Calculated properties

When Sn3PO4F3 [R3, rhombohedral] is calculated with r2SCAN, the atomic volume is 17.4 Å^3/atom. As measured, it has a volume of 17.34 Å³/atom (diffraction).